{"compound": "rhombohedral silver chromium dioxide", "space_group": "R-3m", "system": "in the unit cell of NaCrO2", "method": "DFT-PBEsol", "mean NN distance [Å]": 2.077, "⟨d_NN⟩ (Ag site, 6-fold coordination) [Å]": 2.410}
{"compound": "rhombohedral Li3Zn2", "space_group": "R-3m", "method": "DFT (r2SCAN)", "mean atomic volume [A^3/atom]": 15}
{"compound": "tetragonal Mg2Ni", "space_group": "I4/mcm", "method": "MACE-MPA-0 (machine-learned potential)", "mean atomic volume [A^3/atom]": 17, "experiment": "Mg2Ni (P6222): volume = 17.17 Å³/atom (diffraction)"}
{"compound": "tetragonal SrSnO2S", "space_group": "P4/mmm", "system": "at a pressure of 3 GPa", "method": "DFT-PBEsol", "mean atomic volume [A^3/atom]": 16}